Task: estimate the DFT-r2SCAN result for pseudobrookite-type Ga2TiO5.
Answer: computed bandgap energy 3.4 eV

Q: What does DFT-HSE06 give for Sc2TeSe2 (space group Immm)?
A: The computed bandgap energy is 1.4 eV.

Q: What does DFT-HSE06 give for LiCuO (space group I4/mmm)?
A: The computed bandgap energy is 2.3 eV.

Q: What does DFT-HSE06 give for PbFCl-type BaBrF?
A: The computed bandgap energy is 6.1 eV.
Measurements on BaBrF (P4/nmm) find a band gap of 8.3 eV (excitation spectrum threshold).

Task: estimate the DFT-HSE06 result for Sr2NdRuO6 (space group Pc) (remark: 4f levels left out).
Answer: computed bandgap energy 2.9 eV

Task: estimate the DFT-HSE06 result for Sr3P4 (space group Fdd2).
Answer: computed bandgap energy 1.5 eV

Q: What does DFT-HSE06 give for Cr3SeI4Cl3 (space group P3m1)?
A: The computed bandgap energy is 1.7 eV.

Q: What does DFT-HSE06 give for SrSiN2 (space group P21/c)?
A: The computed bandgap energy is 4.1 eV.
Experimentally, it has an optical gap of 4.2 eV (roughly, at an unstated temperature).

Q: What does DFT-r2SCAN give for Mg2SnSiP4 (space group I-4)?
A: The computed bandgap energy is 2.0 eV.

Q: What does DFT-HSE06 give for MnPd3O8 (space group R-3m)?
A: The computed bandgap energy is 3.1 eV.

Task: estimate the r2SCAN+rVV10 result for Sc2Cu2In (space group P4/mbm).
Answer: computed bandgap energy 0.0 eV

Q: What does DFT-HSE06 give for Ag2AlBSe4 (space group I-4)?
A: The computed bandgap energy is 2.4 eV.

Task: estimate the DFT-HSE06 result for MnNb2O6 (space group Pbcn).
Answer: computed bandgap energy 3.4 eV

Q: What does DD-r2SCANH give for LiNO3 (space group R-3c)?
A: The computed bandgap energy is 7.8 eV.

Q: What does DFT-HSE06 give for CuHg2AlS4 (space group I-42m)?
A: The computed bandgap energy is 1.4 eV.

Task: estimate the DFT-HSE06 result for α-Mg3Sb2.
Answer: computed bandgap energy 0.6 eV
When Mg3Sb2 (P-3m1) is measured, the band gap is 0.82 eV (hexagonal).